Computed values

MgFe$_{3}$Se$_{4}$ (space group #115), ferromagnetic (110) planes stacked antiferromagnetically by rev-vdW-DF2 -> calculated density 5.026 g cm⁻³, mean nearest-neighbour distance 2.439 Å
CuSe (space group P4/nmm), -0.75% uniaxial strain along [100] by LDA -> DOS near E$_{F}$ (about ±0.2 eV) 0.669 states/eV per atom, mean magnitude of the group velocity on the Fermi surface 4.815 10⁵ m/s
GeSi5N8 (space group Pm) by PBE0@PBE -> calculated lowest direct band-gap energy E$_{dir}$ 6.364 eV
WMo3Ag2Pt2 (space group Pmm2) by AM05 -> DOS near E$_{F}$ (about ±0.2 eV) 0.556 states/eV per atom
zincblende copper(I) chloride (space group #216), initially R3m by PBEsol+D3(BJ) -> G$_{Hill}$ 5.15 GPa, E$_{Hill}$ 15.07 GPa, total energy per atom referenced to the wurtzite (B4) structure 0.20 meV/atom, ν$_{VRH}$ 0.463, aggregate compressional wave velocity V$_{P}$ 4.068 km s⁻¹ [expt.: shear modulus = 8.9 GPa, Young's modulus = 24.8 GPa, Poisson's ratio = 0.396 (zincblende, Hill average from single-crystal stiffnesses, ultrasonic pulse), longitudinal speed of sound = 3.512 km/s (zincblende, Hill average from single-crystal stiffnesses, ultrasonic pulse)]
Ge2SiC (space group P-6m2), at 2 GPa by rev-vdW-DF2 -> volume strain ε$_{V}$ -11.35 %
GeBiSbTe₄ (space group I-4m2) by r2SCAN -> calculated density 6.583 g cm⁻³, mean nearest-neighbour distance 3.026 Å, a-axis length 6.142 Å, lattice parameter c 12.22 Å, mean distance between the germanium site and the 6 closest atoms 3.036 Å
GaAl$_{2}$Sb$_{3}$ (space group #156) by PBEsol -> lowest zone-centre optic mode frequency (negative when imaginary) 42.80 cm-1
GaSn2 (space group Fm-3m) by PBEsol -> E$_{form}$ 0.08 eV/atom
CuNiF$_{4}$ (space group #65), [100] axis strained uniaxially by -1.5% by WC -> DOS near E$_{F}$ (about ±0.2 eV) 0.828 states/eV per atom, spin polarisation of the electronic states near the Fermi level 10.11 %, maximum atom-resolved spin moment 1.593 μB
CrPt$_{2}$B$_{3}$ (space group #38), lattice parameters set to CrNi$_{2}$B$_{3}$ values by PBEsol -> mean nearest-neighbour distance 1.915 Å, mean distance between the platinum site and the 7 closest atoms 2.171 Å
MoVSn2Se8 (space group Pm), -0.8% biaxial strain in the (001) plane by rev-vdW-DF2 -> volume 23.1 Å^3/atom
ordered W$_{0.5}$Mo$_{0.5}$Se$_{0.5}$S$_{0.5}$Te (space group #156) by HSE06 -> calculated band-gap energy 0.97 eV
Sc4GaB2N7 (space group Cm) by PET-OMat-S (machine-learned potential) -> lowest zone-centre optic mode frequency (negative when imaginary) 96.38 cm-1
WS2, sheet by HSE06@PBE -> ionisation energy 5.91 eV
ZrSiC2 (space group R3m), +1.5% uniaxial strain along [0001] by r2SCAN -> calculated lowest direct band-gap energy E$_{dir}$ 1.246 eV
NiAl$_{5}$ (space group #12) by r2SCAN -> volume 14.5 Å^3/atom
CaTi$_{2}$ZrO$_{6}$ (space group #225) by PBE -> DOS near E$_{F}$ (about ±0.2 eV) 0.540 states/eV per atom
Ag2Cu7Sn2Bi (space group P3m1) by SevenNet-0 (machine-learned potential) -> volume 16.3 Å^3/atom
wurtzite InN (space group P63mc), -2.25% biaxial strain in the (10-10) plane, other dimensions held by PET-MAD-S 1.6+D3(BJ) (machine-learned potential) -> elastic strain energy 16.06 meV/atom, ⟨σ$_{∥}$⟩ (tension positive) -7.828 GPa
KInBr2 (space group P-3m1) by PBEsol (remark: doubtful) -> direction-averaged hole mass m$_{h}$ (harmonic mean) 1.403 m0
Li2SrTa2S7 (space group I4/mmm) by PET-OMAD-S (machine-learned potential) -> volume 19.7 Å^3/atom
CuGaAsCl (space group #24) by PBE -> volume 23.2 Å^3/atom
TaWO4 (space group Cmmm) by LDA -> DOS near E$_{F}$ (about ±0.2 eV) 0.440 states/eV per atom
dicobalt boride (space group #140), biaxially strained by +3% in the (001) plane by PBE -> relative change in the (001) interplanar spacing -3.384 %
InAl3O6 (space group R-3) by SevenNet-l3i5+D3(BJ) (machine-learned potential) -> volume 9.6 Å^3/atom
Ba$_{2}$PrSbO$_{6}$ (space group #225), (110) biaxial strain, ε$_{∥}$ = +2.4%, ε$_{⊥}$ = 0 by PBEsol -> calculated band-gap energy 0.00 eV
Nb2Mo2S3Se5 (space group P3m1) by GFN1-xTB (tight binding) -> DOS near E$_{F}$ (about ±0.4 eV) 0.548 states/eV per atom
Hf$_{5}$C$_{4}$N (space group #166), biaxially strained by +3.6% in the (0001) plane by PBEsol -> volume 12.7 Å^3/atom
ceria (CeO$_{2}$) (space group #225), biaxially strained by +2% in the (111) plane by PBEsol -> calculated lowest direct band-gap energy E$_{dir}$ 2.007 eV [expt.: unstrained CeO2 (fluorite, Fm-3m): smallest direct gap = 3.37 eV (powder, diffuse reflectance)]
molybdenum phosphide (space group #225) by vdW-DF-cx -> E$_{form}$ -0.03 eV/atom
glaserite-type K$_{1.5}$Na$_{0.5}$SeO$_{4}$, [1$\bar{1}$00] axis strained uniaxially by +3% by r2SCAN (remark: without LO-TO splitting) -> maximum zone-center phonon frequency (no LO-TO splitting) 928 cm-1